Calculated properties

Crystal; Space group; Case; Functional; Remark; Result; measured
K2PtBr4; P4/mmm; Se substituting for Br, 1 in 16; r2SCAN+D3(BJ); doubtful: the result may have an error that comes from the set-up or the analysis; maximum site-projected spin moment 0.368 μ_B; -
(001) Ruddlesden–Popper K2NiF4 surface; -; t_film = 19.4 Å; PBEsol; not the ground state; maximum site-projected spin moment 1.652 μ_B; -
MnTiF6; Fm-3m; -; HISS; -; maximum site-projected spin moment 4.493 μ_B; -
(100) GdOCl surface; P4/nmm; t_film = 5.8 Å; PBEsol; -; maximum site-projected spin moment 6.858 μ_B; -
MgAl2O4 spinel; Fd-3m; molybdenum on the aluminum site (Mo_Al), site fraction 1/16; TASK; doubtful: differences from other cells or methods may come from unequal k-meshes, smearings or other settings; maximum site-projected spin moment 2.600 μ_B; -
(101) FeCo5 surface; P4/mmm; t_film = 14.3 Å; HSE06; -; maximum site-projected spin moment 3.258 μ_B; -
Ag2Cu3F8; C2/m; -; HSE06; -; maximum site-projected spin moment 0.842 μ_B; -
(110) HfV2O6 surface; C2/m; t_film = 9.7 Å; PBEsol; -; maximum site-projected spin moment 0.790 μ_B; -
NiWO4; P2/c; -; PBEsol+SOC; -; "maximum site-projected spin moment 1.500 μ_B; maximum absolute m_orb over all atomic sites 0.149 μ_B"; ordered moment 2.25 μB (for Ni, by neutron diffraction, on a single crystal)
(001) Ca2FeN2 surface; C2/m; t_film = 16.9 Å; r2SCAN; not the ground state; maximum site-projected spin moment 2.106 μ_B; -
NaNdSe2; R-3m; -; MS1; -; maximum site-projected spin moment 2.647 μ_B; -
MnAuO3; P-1; -; r2SCAN+rVV10; not the ground state; maximum site-projected spin moment 3.374 μ_B; -
CsNiF3; R3m; -; PBEsol; -; maximum site-projected spin moment 1.643 μ_B; CsNiF3 (P63/mmc): ordered moment 2.26 μB (for Ni, neutron diffraction)
double perovskite NaLa2IrO6; -; -; r2SCAN; -; maximum site-projected spin moment 0.967 μ_B; -
CaPS3; P21/c; antimony on the sulfur site (Sb_S) (site 2 of 3), site fraction 1/24; PBEsol; doubtful: differences from other cells or methods may come from unequal k-meshes, smearings or other settings; maximum site-projected spin moment 0.233 μ_B; -
SrMnSn; P4/nmm; -; PBEsol; -; maximum site-projected spin moment 3.756 μ_B; -
α-quartz SiO2; P3221; rhenium on the silicon site (Re_Si), site fraction 1/9; TASK; doubtful: differences from other cells or methods may come from unequal k-meshes, smearings or other settings; maximum site-projected spin moment 0.896 μ_B; -
Cs3FeBr5; I4/mcm; -; SOGGA; -; maximum site-projected spin moment 3.369 μ_B; -
PtNiO2; -; (11-20)-oriented slab, ca. 7 Å thick, in the ordered crystal's own setting, outermost Ni sites occupied by Cr; r2SCAN; doubtful: the result may have an error that comes from the set-up or the analysis; maximum site-projected spin moment 2.383 μ_B; -
ReCr2O6; P42/mnm; -; TASK; -; maximum site-projected spin moment 3.052 μ_B; ordered moment 1.63 μB (for Cr, 2 K, neutron powder diffraction)
CaIrO3-type NaZnF3; -; neutral missing fluorine atom (V_F) (site 1 of 2), 30-atom simulation cell; r2SCAN; -; maximum site-projected spin moment 0.126 μ_B; -
UCoO4; Imma; -; TASK; -; maximum site-projected spin moment 2.727 μ_B; -
Ca2IrNiO6; C2/m; -; r2SCAN; -; maximum site-projected spin moment 1.772 μ_B; -
(010) Cr2O3 surface; Immm; t_film = 3.9 Å; PBEsol+U; not the ground state; maximum site-projected spin moment 2.997 μ_B; -
BaSrCrO4; P21/m; (010) surface, 5.8 Å film; r2SCAN+rVV10; -; maximum site-projected spin moment 1.553 μ_B; -
CeAgGe; -; (11-20) film, about 9 Å thick, with Gd for the outermost Ce; PBEsol; -; maximum site-projected spin moment 6.984 μ_B; -
CoCuO3; R-3; rhodium on the cobalt site (Rh_Co), site fraction 1/8; HISS; -; maximum site-projected spin moment 1.076 μ_B; -
Co4B6O13; I-43m; -; PBEsol+U; not the ground state; maximum site-projected spin moment 2.703 μ_B; -
CdI2-type VBr2; P-3m1; sheet, 1 layer; r2SCAN+D3(BJ); not the ground state; maximum site-projected spin moment 2.722 μ_B; -
(100) Cs4RhO4 surface; I4/m; t_film = 4.3 Å; HSE06; not the ground state; maximum site-projected spin moment 1.505 μ_B; -
MnGeCl4; C2/m; -; rVV10; -; maximum site-projected spin moment 4.482 μ_B; -
orthorhombic CuGeO3; Pmma; niobium on the germanium site (Nb_Ge), site fraction 1/6; r2SCAN+rVV10; not the ground state; maximum site-projected spin moment 0.646 μ_B; -